Computed values

Q: What does r²SCAN give for Fe2MoAl [Fm-3m, No. 225]?
A: The largest atom-resolved magnetic moment is 2.23 μ_B, the magnetisation μ_0M is 0.00 T, the abs((N_↑ − N_↓)/(N_↑ + N_↓)) at E_F is 0.00 % and the energy advantage of parallel spin alignment over the best alternative arrangement is -260 meV per magnetic atom.

Task: estimate the r²SCAN result for Ba2TiSiP4 [C2/c].
Answer: theoretical E_gap 0.93 eV

Q: What does r2SCAN+U+rVV10 give for TlFeI3 [Pnma, No. 62]?
A: The D_calc is 6.31 g/cm³ and the decomposition energy (negative if stable) is -8 meV per atom.

Q: What does r²SCAN give for BaTi4Cu2 [Cmcm, No. 63] (remark: the magnetic order is undecided)?
A: The magnetic moment is 0.12 Bohr magnetons per atom.

Q: What does r2SCAN+U give for Mg4Ni3Mn5O16 [P2/m, No. 10]?
A: The enthalpy of formation is -2.10 eV atom⁻¹.

Q: What does r²SCAN give for Sr3WCr2MnCu2 [P-3m1]?
A: The enthalpy of formation is 0.01 eV atom⁻¹.

Q: What does HSE06 give for ZnBeSiO4 [I2_12_12_1, No. 24]?
A: The theoretical minimum direct energy gap is 6.06 eV, the D_calc is 4.12 g/cm³ and the decomposition energy (negative if stable) is 83 meV per atom.

Q: What does r2SCAN+rVV10 give for FeCoRhSbAs4 [P1, No. 1]?
A: The largest atom-resolved magnetic moment is 2.08 μ_B, the magnetisation μ_0M is 0.01 T, the abs((N_↑ − N_↓)/(N_↑ + N_↓)) at E_F is 41 % and the energy advantage of parallel spin alignment over the best alternative arrangement is -61 meV per magnetic atom.

Task: estimate the r²SCAN result for W4Si3 [P4/nmm, No. 129].
Answer: decomposition energy (negative if stable) 1 meV per atom, cohesive energy per atom 6.76 eV atom⁻¹ and density of states at the Fermi energy 0.17 per eV per atom

Q: What does GW (G0W0@r2SCAN) give for Ba3In2F12 [P4/mbm, No. 127] (start: r²SCAN)?
A: The theoretical E_gap is 8.89 eV.

Q: What does r2SCAN+rVV10 give for InTi3N3 [P4/nmm, No. 129]?
A: The enthalpy of formation is -1.64 eV atom⁻¹.

Task: estimate the r2SCAN+rVV10 result for La2SbO5 [P2_1, No. 4].
Answer: enthalpy of formation -2.94 eV atom⁻¹

Q: What does r2SCAN+rVV10 give for AuSbO2 [C2/c]?
A: The D_calc is 8.10 g/cm³, the decomposition energy (negative if stable) is 343 meV per atom and the cohesive energy per atom is 3.91 eV atom⁻¹.

Q: What does HSE06+D3 give for MnF3 [C2/c, No. 15]?
A: The enthalpy of formation is -2.75 eV atom⁻¹.
Measurements on it find a formation enthalpy of -256 kcal/mol (298 K, mass spectrometry and calorimetry).

Q: What does HSE06 give for CsEu2F7 [C2/m, No. 12]?
A: The theoretical minimum direct energy gap is 5.09 eV.

Q: What does r²SCAN give for YV5Co3 [I4/mmm]?
A: The magnetic moment is 0.23 Bohr magnetons per atom.

Task: estimate the r²SCAN result for Pd3Ga2O6 [C2/m, No. 12].
Answer: theoretical minimum direct energy gap 0.64 eV

Task: estimate the r²SCAN result for YNiSn [Pnma, No. 62].
Answer: mean atomic volume 20.2 Å³/atom
Measurements on it find a volume of 20.23 Å³/atom (diffraction).

Q: What does HSE06 give for CdTiN2 [Pna2_1, No. 33]?
A: The theoretical minimum direct energy gap is 3.56 eV and the theoretical E_g^SOC is 3.05 eV.

Q: What does r²SCAN give for V3CrRu4 [Im-3m, No. 229]?
A: The enthalpy of formation is -0.23 eV atom⁻¹.

Task: estimate the r²SCAN result for TiGe2N4 [R-3m, No. 166].
Answer: enthalpy of formation -0.62 eV atom⁻¹

Q: What does r²SCAN give for YTi3N5 [Cmcm, No. 63]?
A: The mean atomic volume is 10.7 Å³/atom.

Task: estimate the r2SCAN+rVV10 result for LaNiCu2 [Pmma, No. 51].
Answer: bulk modulus K 85 GPa

Q: What does r2SCAN+U give for InAl2TiO6 [Pna2_1, No. 33]?
A: The D_calc is 4.84 g/cm³ and the decomposition energy (negative if stable) is 75 meV per atom.

Task: estimate the r²SCAN result for Ta3Mo2C4 [P-3m1, No. 164].
Answer: D_calc 12.43 g/cm³, cohesive energy per atom 7.76 eV atom⁻¹ and density of states at the Fermi energy 0.423 per eV per atom

Q: What does r2SCAN+U+rVV10 give for Bi2Fe2O5 [P3, No. 143]?
A: The largest atom-resolved magnetic moment is 3.95 μ_B, the magnetisation μ_0M is 0.00 T and the energy advantage of parallel spin alignment over the best alternative arrangement is -116 meV per magnetic atom.

Q: What does r2SCAN+rVV10 give for MgSb2Te4 [P-3m1, No. 164]?
A: The enthalpy of formation is -0.27 eV atom⁻¹.

Task: estimate the r2SCAN+U+rVV10 result for Cr2SiO4 [Fddd, No. 70].
Answer: largest atom-resolved magnetic moment 2.98 μ_B, magnetisation μ_0M 0.00 T and energy advantage of parallel spin alignment over the best alternative arrangement -154 meV per magnetic atom

Q: What does r²SCAN give for ZnTa2O5 [P1, No. 1]?
A: The magnetic moment is 0.00 Bohr magnetons per atom.

Q: What does r2SCAN+U give for Ni3VO5 [C2/m, No. 12]?
A: The magnetic moment is 0.06 Bohr magnetons per atom.

Q: What does r2SCAN+rVV10 give for Sc2SnO5 [P6_3/mmc, No. 194]?
A: The mean atomic volume is 14.0 Å³/atom.

Q: What does r2SCAN+rVV10 give for SnCF8 [Pc]?
A: The mean atomic volume is 13.4 Å³/atom.